[r2SCAN meta-GGA] RuIr intermetallic (P-6m2, hexagonal): net magnetic moment = 0.0 μB per atom
[HSE06 hybrid DFT] LiCdVF6 (lithium cadmium vanadium fluoride) (P-31c, trigonal) (remark: the magnetic order is undecided): net magnetic moment = 0.2 μB per atom
[HSE06+D3] beta-tetraarsenic tetrasulfide (C2/c, monoclinic): net magnetic moment = 0.0 μB per atom
[r2SCAN meta-GGA] α-zirconium (P63/mmc, hexagonal): net magnetic moment = 0.0 μB per atom
[r2SCAN meta-GGA] LiAgI2 (P3m1): net magnetic moment = 0.0 μB per atom
[r²SCAN+rVV10] LaBi (lanthanum bismuthide) (Fm-3m, cubic): net magnetic moment = 0.0 μB per atom
[r2SCAN meta-GGA] Tm2S3 (thulium(III) sulfide) (Ia-3, cubic) (remark: 4f moments left out): net magnetic moment = 0.0 μB per atom
[r2SCAN meta-GGA] Cu2ZnSiSe3S (P1): net magnetic moment = 0.0 μB per atom
[HSE06 hybrid DFT] Mn2Ti3O8 (P4332): net magnetic moment = 0.0 μB per atom
[r2SCAN meta-GGA] SrPdIn3 (I4mm): net magnetic moment = 0.0 μB per atom
[r²SCAN+U] CuMgP2O7 (P-1, triclinic): net magnetic moment = 0.0 μB per atom
[r2SCAN meta-GGA] C14 ScFe2: net magnetic moment = 1.1 μB per atom [experiment: net moment 0.773 μB/atom (at 4 K, from magnetisation isotherms, on a powder)]